Relaxed structures from a DFT study of Na on Al's site in AlSb (F-43m)

They can include metastable forms, forms that only their symmetry keeps from distorting, and reference structures, such as a clean host or a free molecule. Many lattices were held, and may come from another functional.

A supercell with the defect (31 Al, 1 Na and 32 Sb atoms, charge -2), relaxed in r2SCAN:
64
Lattice="0 12.3673 0 -12.3673 0 0 0 0 12.3673" pbc="T T T"
Na -0.001 0.006 0.029
Al -9.262 3.104 0.048
Al -6.18 6.189 0.001
Al -3.096 9.271 0.051
Sb -4.62 1.538 1.538
Sb -1.542 4.62 1.542
Sb -7.704 4.663 1.545
Sb -10.829 7.743 1.536
Sb -4.657 7.713 1.546
Sb -7.746 10.824 1.538
Sb -10.728 1.64 1.637
Sb -1.632 10.734 1.643
Al -9.264 0.049 3.101
Al -12.316 3.104 3.103
Al -6.18 3.079 3.079
Al -9.289 6.187 3.079
Al -3.083 6.18 3.082
Al -6.187 9.289 3.084
Al -0.047 9.262 3.102
Al -3.104 12.317 3.105
Sb -1.543 1.542 4.621
Sb -4.635 4.631 4.629
Sb -7.738 7.733 4.627
Sb -10.826 10.824 4.621
Sb -7.706 1.544 4.663
Sb -10.823 4.663 4.665
Sb -1.544 7.705 4.662
Sb -4.661 10.824 4.669
Al -6.183 0.003 6.192
Al -9.287 3.08 6.188
Al -3.083 3.085 6.177
Al -6.189 6.18 6.174
Al 0.001 6.186 6.192
Al -9.282 9.285 6.179
Al -3.083 9.28 6.189
Al -0.003 12.364 6.185
Sb -10.826 1.537 7.748
Sb -4.657 1.55 7.71
Sb -7.735 4.632 7.728
Sb -1.547 4.656 7.71
Sb -10.82 7.714 7.712
Sb -4.638 7.725 7.725
Sb -7.706 10.82 7.712
Sb -1.545 10.82 7.75
Al -3.101 0.048 9.266
Al -6.187 3.088 9.283
Al -0.05 3.096 9.269
Al -9.282 6.179 9.282
Al -3.085 6.188 9.281
Al -12.317 9.271 9.272
Al -6.177 9.277 9.28
Al -9.269 12.314 9.269
Sb -1.626 1.62 10.739
Sb -10.746 10.746 10.746
Sb -7.746 1.543 10.82
Sb -10.824 4.62 10.822
Sb -4.658 4.661 10.823
Sb -7.709 7.708 10.822
Sb -1.547 7.749 10.821
Sb -4.619 10.818 10.82
Al -3.097 3.096 12.315
Al -9.271 9.268 12.315
Al -0.004 6.182 12.361
Al -6.182 12.364 12.36

A supercell with the defect (107 Al, 1 Na and 108 Sb atoms, charge -2), relaxed in r2SCAN:
216
Lattice="0 18.5509 0 -18.5509 0 0 0 0 18.5509" pbc="T T T"
Al -12.383 -0.001 0.002
Na -0.021 0.013 0
Al -9.275 3.09 0
Al -18.548 6.163 0.004
Al -12.344 6.208 0.003
Al -9.277 9.279 0
Al -3.086 9.283 0.007
Al -6.206 12.344 0.004
Al -0.001 12.398 0.002
Al -9.274 15.46 -0.001
Al -15.447 3.105 0.057
Al -3.106 15.45 0.052
Sb -10.824 1.545 1.546
Sb -4.614 1.54 1.534
Sb -7.728 4.637 1.547
Sb -1.542 4.611 1.542
Sb -13.877 4.676 1.541
Sb -17.005 7.728 1.546
Sb -4.636 7.73 1.548
Sb -13.913 10.822 1.546
Sb -17.006 13.943 1.544
Sb -10.821 13.912 1.546
Sb -4.676 13.881 1.54
Sb -13.937 17.008 1.54
Sb -7.726 17.006 1.545
Sb -16.913 1.635 1.639
Sb -10.808 7.745 1.553
Sb -7.742 10.806 1.555
Sb -1.544 10.839 1.55
Sb -1.641 16.912 1.642
Al -9.275 0 3.091
Al -15.443 0.054 3.105
Al -18.494 3.105 3.105
Al -12.371 3.095 3.093
Al -6.169 3.072 3.072
Al -15.456 6.182 3.095
Al -9.274 6.179 3.091
Al -3.076 6.168 3.076
Al -12.37 9.279 3.093
Al -6.18 9.271 3.095
Al 0 9.279 3.089
Al -15.475 12.381 3.074
Al -9.277 12.37 3.093
Al -3.097 12.38 3.097
Al -0.051 15.45 3.106
Al -12.381 15.473 3.075
Al -6.18 15.458 3.094
Al -3.107 18.5 3.104
Sb -7.728 1.546 4.638
Sb -1.538 1.539 4.613
Sb -10.82 4.639 4.639
Sb -4.628 4.623 4.625
Sb -13.911 7.732 4.64
Sb -7.724 7.718 4.638
Sb -1.546 7.729 4.636
Sb -17.004 10.824 4.638
Sb -10.82 10.82 4.639
Sb -4.638 10.82 4.639
Sb -13.918 13.915 4.627
Sb -7.73 13.912 4.639
Sb -17.005 17.008 4.614
Sb -10.823 17.002 4.638
Sb -13.877 1.542 4.675
Sb -17.01 4.677 4.676
Sb -1.542 13.885 4.676
Sb -4.673 17.01 4.674
Al -18.548 -0.001 6.165
Al -12.344 0.004 6.206
Al -15.457 3.095 6.18
Al -9.272 3.093 6.18
Al -3.074 3.074 6.168
Al -18.548 6.208 6.208
Al -12.367 6.183 6.183
Al -6.175 6.166 6.172
Al -15.458 9.279 6.181
Al -9.271 9.271 6.18
Al -3.093 9.271 6.18
Al -0.006 12.347 6.206
Al -12.375 12.368 6.173
Al -6.182 12.368 6.183
Al -15.47 15.47 6.167
Al -9.278 15.456 6.181
Al -3.093 15.462 6.183
Al -6.206 18.546 6.207
Sb -17.005 1.544 7.728
Sb -4.636 1.546 7.729
Sb -10.808 1.554 7.744
Sb -13.912 4.639 7.732
Sb -7.728 4.637 7.728
Sb -1.546 4.635 7.729
Sb -16.998 7.745 7.745
Sb -10.82 7.729 7.73
Sb -4.64 7.718 7.72
Sb -13.911 10.821 7.729
Sb -7.728 10.818 7.728
Sb -1.554 10.807 7.743
Sb -17.003 13.914 7.729
Sb -10.824 13.902 7.722
Sb -4.638 13.912 7.731
Sb -13.913 17.002 7.729
Sb -7.744 16.996 7.745
Sb -1.543 17.009 7.73
Al -3.087 0.004 9.28
Al -12.371 3.093 9.279
Al -6.18 3.092 9.272
Al 0 3.088 9.279
Al -15.459 6.179 9.278
Al -9.274 6.182 9.275
Al -3.093 6.18 9.271
Al -12.369 9.271 9.277
Al -6.179 9.27 9.271
Al -0.001 9.277 9.276
Al -15.457 12.37 9.272
Al -9.275 12.364 9.273
Al -3.093 12.371 9.278
Al -18.548 15.464 9.279
Al -12.368 15.452 9.268
Al -6.18 15.457 9.278
Al -15.462 18.548 9.278
Al -9.278 18.549 9.274
Sb -13.914 1.546 10.824
Sb -1.545 1.549 10.836
Sb -7.745 1.551 10.805
Sb -17.004 4.637 10.825
Sb -10.822 4.637 10.822
Sb -4.639 4.639 10.82
Sb -13.91 7.718 10.826
Sb -7.728 7.729 10.821
Sb -1.555 7.744 10.807
Sb -16.996 10.806 10.808
Sb -10.821 10.819 10.821
Sb -4.639 10.821 10.821
Sb -13.912 13.911 10.819
Sb -7.728 13.909 10.821
Sb -1.546 13.913 10.823
Sb -17.008 17.01 10.835
Sb -10.809 16.994 10.806
Sb -4.637 17.004 10.822
Al -6.207 0.004 12.343
Al -0.005 6.209 12.345
Al -18.545 12.345 12.346
Al -12.346 18.544 12.345
Al -0.003 0.001 12.395
Al -15.476 3.074 12.383
Al -9.278 3.091 12.37
Al -3.095 3.1 12.377
Al -12.376 6.166 12.375
Al -6.182 6.184 12.368
Al -15.456 9.269 12.369
Al -9.277 9.271 12.368
Al -3.092 9.28 12.371
Al -12.368 12.367 12.367
Al -6.18 12.369 12.369
Al -15.455 15.457 12.372
Al -9.272 15.456 12.368
Al -3.079 15.471 12.381
Sb -17.01 1.542 13.943
Sb -10.823 1.545 13.913
Sb -4.676 1.542 13.877
Sb -13.922 4.624 13.925
Sb -7.731 4.639 13.911
Sb -1.543 4.682 13.882
Sb -17.004 7.73 13.916
Sb -10.825 7.717 13.907
Sb -4.638 7.732 13.913
Sb -13.912 10.817 13.91
Sb -7.729 10.821 13.911
Sb -1.546 10.822 13.915
Sb -17.008 13.879 13.878
Sb -10.819 13.911 13.911
Sb -4.635 13.914 13.915
Sb -13.878 17.008 13.88
Sb -7.728 17.002 13.912
Sb -1.547 17.006 13.94
Al -3.109 0.055 15.443
Al -0.055 3.109 15.445
Al -18.495 15.449 15.447
Al -9.275 -0.001 15.459
Al -12.381 3.073 15.477
Al -6.181 3.095 15.456
Al -15.475 6.168 15.475
Al -9.277 6.18 15.459
Al -3.092 6.188 15.464
Al -18.548 9.279 15.467
Al -12.369 9.267 15.453
Al -6.18 9.28 15.458
Al -15.455 12.372 15.455
Al -9.272 12.369 15.456
Al -3.077 12.383 15.473
Al -12.369 15.457 15.456
Al -6.169 15.471 15.471
Al -15.446 18.497 15.451
Sb -1.646 1.645 16.905
Sb -16.922 16.922 16.92
Sb -13.937 1.541 17.016
Sb -7.727 1.545 17.005
Sb -17.009 4.612 17.011
Sb -10.822 4.637 17.004
Sb -4.68 4.679 17.008
Sb -13.915 7.729 17.003
Sb -7.745 7.747 16.998
Sb -1.541 7.73 17.017
Sb -17.007 10.837 17.011
Sb -10.811 10.806 16.993
Sb -4.636 10.823 17.005
Sb -13.878 13.879 17.008
Sb -7.728 13.912 17.003
Sb -1.544 13.942 17.007
Sb -10.823 17.006 17.006
Sb -4.616 17.009 17.006
Al -3.109 3.111 18.492
Al -6.208 6.211 18.548
Al -15.462 9.279 18.549
Al -12.345 12.345 18.545
Al -15.447 15.45 18.493
Al -6.167 18.549 18.547

A supercell with the defect (31 Al, 1 Na and 32 Sb atoms, charge -2), relaxed in HSE06 with r2SCAN's correction to the forces for the k-mesh:
64
Lattice="0 12.3073 0 -12.3073 0 0 0 0 12.3073" pbc="T T T"
Na -12.3 0.002 0.018
Al -9.218 3.092 0.046
Al -6.148 6.158 0.001
Al -3.08 9.223 0.048
Sb -4.598 1.532 1.534
Sb -7.664 4.639 1.538
Sb -1.539 4.602 1.537
Sb -10.775 7.701 1.53
Sb -4.636 7.678 1.54
Sb -7.707 10.77 1.532
Sb -10.675 1.637 1.631
Sb -1.621 10.677 1.633
Al -9.221 0.047 3.084
Al -12.26 3.091 3.089
Al -6.149 3.064 3.067
Al -9.24 6.155 3.066
Al -3.072 6.152 3.069
Al -6.157 9.244 3.072
Al -0.043 9.215 3.088
Al -3.085 12.257 3.087
Sb -7.668 1.533 4.637
Sb -1.539 1.537 4.6
Sb -10.769 4.639 4.642
Sb -4.616 4.611 4.61
Sb -7.7 7.697 4.609
Sb -1.536 7.665 4.639
Sb -10.773 10.772 4.601
Sb -4.635 10.771 4.645
Al -3.072 3.069 6.148
Al -6.162 6.151 6.147
Al -6.151 0.003 6.161
Al -9.24 3.063 6.154
Al -12.305 6.155 6.161
Al -9.236 9.243 6.152
Al -3.068 9.233 6.157
Al -0.005 12.304 6.153
Sb -10.774 1.53 7.706
Sb -4.634 1.542 7.676
Sb -7.701 4.609 7.692
Sb -1.539 4.63 7.67
Sb -10.77 7.679 7.675
Sb -4.617 7.688 7.687
Sb -7.668 10.769 7.676
Sb -1.54 10.768 7.71
Al -3.084 0.048 9.223
Al -6.16 3.072 9.237
Al -0.047 3.081 9.222
Al -9.238 6.153 9.236
Al -3.073 6.153 9.232
Al -12.261 9.225 9.226
Al -6.146 9.234 9.237
Al -9.223 12.258 9.223
Sb -1.621 1.619 10.687
Sb -10.686 10.685 10.687
Sb -7.708 1.537 10.77
Sb -10.772 4.603 10.769
Sb -4.638 4.636 10.768
Sb -7.668 7.67 10.769
Sb -1.542 7.704 10.765
Sb -4.597 10.768 10.77
Al -6.152 -0.001 12.303
Al -3.084 3.085 12.257
Al -0.006 6.152 12.302
Al -9.223 9.22 12.257

A supercell with the defect (31 Al, 1 Na and 32 Sb atoms, charge -2), relaxed in PBEsol with r2SCAN's correction to the forces for the k-mesh:
64
Lattice="0 12.3379 0 -12.3379 0 0 0 0 12.3379" pbc="T T T"
Al -9.241 3.097 0.045
Al -6.169 6.169 0.002
Al -3.097 9.241 0.045
Na 0 0 0.063
Sb -4.609 1.539 1.531
Sb -7.69 4.648 1.543
Sb -1.539 4.609 1.531
Sb -10.799 7.729 1.531
Sb -4.648 7.689 1.543
Sb -7.729 10.799 1.531
Sb -10.7 1.638 1.639
Sb -1.638 10.7 1.639
Al -9.236 0.046 3.096
Al -12.291 3.102 3.096
Al -6.166 3.071 3.073
Al -9.267 6.172 3.073
Al -3.071 6.166 3.073
Al -0.046 9.237 3.096
Al -6.172 9.267 3.073
Al -3.101 12.292 3.096
Sb -1.54 1.54 4.606
Sb -4.622 4.622 4.617
Sb -7.716 7.716 4.617
Sb -10.798 10.798 4.606
Sb -7.685 1.537 4.654
Sb -10.801 4.653 4.654
Sb -1.538 7.685 4.654
Sb -4.653 10.8 4.654
Al -6.169 0 6.183
Al 0 0 6.166
Al -9.267 3.071 6.168
Al -3.076 3.076 6.162
Al -6.169 6.169 6.16
Al 0 6.169 6.183
Al -9.261 9.262 6.162
Al -3.071 9.267 6.168
Sb -10.801 1.537 7.73
Sb -4.644 1.546 7.696
Sb -7.717 4.621 7.703
Sb -1.546 4.644 7.696
Sb -10.792 7.694 7.696
Sb -4.621 7.716 7.703
Sb -7.694 10.792 7.696
Sb -1.537 10.8 7.73
Al -3.087 0.052 9.247
Al -0.052 3.087 9.247
Al -12.286 9.251 9.247
Al -9.251 12.286 9.247
Al -6.176 3.08 9.258
Al -9.257 6.162 9.258
Al -3.08 6.176 9.258
Al -6.162 9.258 9.258
Sb -1.602 1.602 10.732
Sb -10.736 10.736 10.732
Sb -7.732 1.541 10.793
Sb -10.797 4.606 10.793
Sb -4.65 4.649 10.794
Sb -7.689 7.688 10.794
Sb -1.541 7.731 10.793
Sb -4.607 10.797 10.793
Al -6.169 0 12.329
Al -3.089 3.09 12.278
Al 0 6.169 12.329
Al -9.248 9.248 12.278
